{"compound": "SiBr4", "space_group": "I-43m", "system": "at 1 GPa", "method": "rev-vdW-DF2", "atomic volume [Å^3/atom]": 34.5, "experimental value": "SiBr4 (P21/c) at ambient pressure: volume 33.91 Å³/atom (147 K, diffraction)"}
{"compound": "AsCoLa", "space_group": "I41md, no. 109", "method": "PBEsol", "remark": "without LO-TO splitting", "top zone-centre optical mode [cm^-1]": 263}
{"compound": "CdPbTe2", "space_group": "R3m, no. 160", "method": "PET-OMat-S (machine-learned potential)", "remark": "without LO-TO splitting", "top zone-centre optical mode [cm^-1]": 127}
{"compound": "rhombohedral Cr2Se3", "system": "-3% biaxial strain in the (0001) plane", "method": "SevenNet-l3i5 (machine-learned potential)", "atomic volume [Å^3/atom]": 19.9, "experimental value": "unstrained Cr2Se3 (R-3): volume 19.49 Å³/atom (diffraction)"}
{"compound": "anatase TiO2", "space_group": "I41/amd", "system": "-2% biaxial strain in the (001) plane", "method": "PBEsol", "cell parameter a [Å]": 3.698, "c lattice constant [Å]": 9.881, "crystal density [g cm⁻³]": 3.926, "mean distance to the closest neighbouring atom [Å]": 1.906, "shortest Ti–neighbor distance in the first coordination shell [Å]": 1.906, "longest Ti–X distance (X = first-shell neighbor) [Å]": 2.009, "experimental value": "unstrained TiO2 (anatase, I41/amd): a = 3.78, c = 9.51 Å (300 K), density 3.899 g/cm³ (calculated from X-ray cell)"}
{"compound": "AsSb2Te4", "space_group": "R-3m, no. 166", "method": "PET-MAD-S 1.6 (machine-learned potential)", "remark": "doubtful: it includes the strain energy of another functional's geometry", "formation energy from the elements [eV atom⁻¹]": -0.03}
{"compound": "PdTe", "space_group": "Fm-3m", "method": "PET-OMat-S (machine-learned potential)", "atomic volume [Å^3/atom]": 21.9, "experimental value": "PdTe (P63/mmc): volume 21.17 Å³/atom (diffraction)"}
{"compound": "CuIn5Ni2", "space_group": "Imm2, no. 44", "system": "at 4 GPa", "method": "r2SCAN", "atomic volume [Å^3/atom]": 18.6}